DFT results

According to PBEsol+D3(BJ)+SOC, GaAsP2 in Cm has a theoretical band gap E$_{g}$ of 0.29 eV. At the DFT-PBEsol level, orthorhombic BaTiO$_{3}$ in Pmm2, #25 (biaxially strained by -1% in the (100) plane) shows a unit-cell edge length a of 3.916 Å, a length of lattice vector b of 3.982 Å and a c-axis lattice parameter of 4.003 Å. At the PBE+D3(BJ) level, the (110) facet of zinc-blende CdSe in F-43m, #216 (d$_{slab}$ = 12.9 Å) shows a theoretical lowest direct bandgap of 1.177 eV. Measurements on bulk CdSe (zincblende, F-43m) find a band gap of 1.7 eV (300 K). At the DFT-PBE level, the (010) surface of TaNbO5 in P21/m (9.6 Å film) shows a CBM depth below vacuum of 4.17 eV. At the DFT (r2SCAN) level, $\mathrm{Bi_{As}}$ (7-fold site) in orthorhombic ZrAs$_{2}$ in Pnma, #62 (substituted fraction x = 1/16) shows a near-Fermi-level density of states (DOS, window half-width ≈ 0.4 eV) of 0.178 states/eV per atom. According to PBE+D4, the (110) surface of Si2N2O in Cmc21 (18.8 Å film) has a theoretical lowest direct bandgap of 3.943 eV. According to DFT-PBEsol, the (100) facet of orthorhombic CoNiSi in Pnma, #62 (d$_{slab}$ = 9.8 Å) has a mean nearest-neighbour distance of 2.282 Å, a film thickness (nucleus to nucleus) of 9.008 Å and a minimum distance between any two atoms of 2.238 Å. At the WC level, Co2PtNiAl4 in Amm2 shows a magnetic moment of 0.17 μB/atom. According to DFT-PBEsol, cubic Co in Fm-3m, #225 has a near-Fermi-level density of states (DOS, window half-width ≈ 0.4 eV) of 1.148 states/eV per atom, a spin polarisation of the electronic states near the Fermi level of -60.95 % and a largest atomic spin magnetic moment of 1.612 Bohr magnetons. Measurements on Co (cubic close-packed (fcc), nanocrystalline, Fm-3m) find an ordered moment of 1.8 μB (film, 21.6 nm, for Co, 300 K, SQUID magnetometry). According to hybrid DFT (HSE06), hexagonal NaGeN in P6$_{3}$mc, #186 has a theoretical lowest direct bandgap of 2.774 eV. At the DFT (r2SCAN) level, a neutral Al vacancy defect in a sheet of AlCl3 (32 atoms per supercell) shows a total spin moment m$_{s}$ of the cell of 1 Bohr magnetons and a largest atomic spin magnetic moment of 0.399 Bohr magnetons. At the PBEsol+U level, the (100) surface of Sr2TiSnO6 in I4/m (8.4 Å film) (remark: doubtful: it includes the strain energy of another functional's geometry) shows a surface energy per unit area of 1.33 J/m^2. At the PBE+D4 level, I substituting for S (site 2 of 3) in Cd4Zn2S3Se3 in P3m1 (1 in 9) shows a theoretical maximum gap around the Fermi energy of 0.524 eV and a theoretical energy gap between occupied and unoccupied states of 0.000 eV. At the DFT (r2SCAN) level, a neutral Al vacancy in Nb3AlC2 in P63/mmc (48-atom cell, from the pure elements) shows a ΔE$_{f}$ of 3.25 eV. At the DFT (LDA) level, a 2D slab of rhombohedral CdCl$_{2}$ in R-3m, #166 (N = 4 layers) shows a CBM depth below vacuum of 4.85 eV. According to DFT-PBEsol, $\mathrm{Si_{Mg}}$ in hcp Mg (Si doping level: 4.17%) has a near-Fermi-level density of states (DOS, window half-width ≈ 0.4 eV) of 0.399 states/eV per atom. According to rSCAN, orthorhombic Cu$_{2}$WS$_{2}$Se$_{2}$ in Fmm2, #42 has a directionally averaged hole effective mass (harmonic mean) of 0.702 m₀. At the DFT-PBEsol level, the (11-20) facet of rhombohedral CaCdF$_{4}$ in R-3m, #166 (d$_{slab}$ = 7.6 Å) shows a theoretical band gap E$_{g}$ of 3.99 eV. At the DFT-PBEsol level, trigonal Ta$_{2}$NbC$_{3}$ in P-3m1, #164 shows a volume of 11.0 Å^3/atom. At the revPBE level, tetragonal Sr$_{3}$CuFe$_{2}$O$_{6}$ in P4/mmm, #123 shows a near-Fermi-level density of states (DOS, window half-width ≈ 0.4 eV) of 0.394 states/eV per atom, a spin polarisation of the electronic states near the Fermi level of -63.70 % and a largest atomic spin magnetic moment of 2.914 Bohr magnetons. At the r2SCAN+D3(BJ)-ATM level, rhombohedral ordered Mg$_{1.5}$Zn$_{0.5}$SnO$_{4}$ in R-3m, #166 shows a bulk modulus K of 165 GPa. At the DFT-PBEsol level, orthorhombic ordered In$_{0.5}$Ga$_{0.5}$As$_{0.875}$Sb$_{0.125}$ in Amm2, #38 shows a theoretical energy gap between occupied and unoccupied states of 0.000 eV. At the DFT-PBEsol level, the (010) facet of orthorhombic AgAlO$_{2}$ in Pna2$_{1}$, #33 (d$_{slab}$ = 3.4 Å) shows a VBM depth below vacuum of 6.16 eV. At the DFT-PBE level, Bi substituting for Si (next to 2 Ge and 2 Si) in Si3Ge in P-4m2 (1 in 24) (remark: doubtful: it includes the strain energy of another functional's geometry) shows a ΔE$_{sub}$ of 1.50 eV. At the DFT (r2SCAN) level, the (110) facet of ferroelectric NaNO$_{2}$ (d$_{slab}$ = 6.1 Å) shows a surface energy per unit area of 0.17 J/m^2. At the DFT-PBEsol level, the (100) facet of monoclinic ordered Sc$_{0.8}$In$_{0.2}$N in C2/m, #12 (d$_{slab}$ = 9.2 Å) shows a mean nearest-neighbour distance of 2.070 Å, a film thickness (nucleus to nucleus) of 7.897 Å and a minimum distance between any two atoms of 1.995 Å. At the DFT-PBE level, the (001) surface of rock-salt KCl in Fm-3m (12.5 Å film) (remark: doubtful: it includes the strain energy of another functional's geometry) shows a surface energy per unit area of 0.16 J/m^2. In experiments on it, the surface energy is 0.11 J/m² ((001) face, extrapolated to 0 K, cleavage or contact angle). According to DFT-PBEsol, $\mathrm{V_{B}}^{0}$ (site 3 of 4) in trigonal ordered W$_{0.5}$Mo$_{0.5}$B$_{2}$ in P-3m1, #164 (vs. pure elements, 48 atoms/cell) has a ΔE$_{f}$ of 2.83 eV. According to PET-MAD-S 1.6+D3(BJ) (machine-learned potential), a 2D slab of rhombohedral ordered GaTe$_{0.5}$Se$_{0.5}$ in R3m, #160 (1-layer-thick film) has a cleavage energy E$_{cl}$ of 0.29 J/m^2. According to DFT-PBEsol, the (001) facet of tetragonal Fe$_{2}$As in P4/nmm, #129 (d$_{slab}$ = 5.8 Å) has a near-Fermi-level density of states (DOS, window half-width ≈ 0.2 eV) of 0.732 states/eV per atom, a spin polarisation of the electronic states near the Fermi level of -20.51 % and a largest atomic spin magnetic moment of 2.379 Bohr magnetons. According to DFT-PBE, the (101) facet of tetragonal LaMn$_{2}$Si$_{2}$ in I4/mmm, #139 (d$_{slab}$ = 11.3 Å) has a mean nearest-neighbour distance of 2.503 Å, a film thickness (nucleus to nucleus) of 10.19 Å and a minimum distance between any two atoms of 2.322 Å. According to PBE+D3(BJ), a 2D slab of tetragonal SnCuO$_{2}$ in P4mm, #99 (1-layer-thick film) has a work function Φ of 5.09 eV.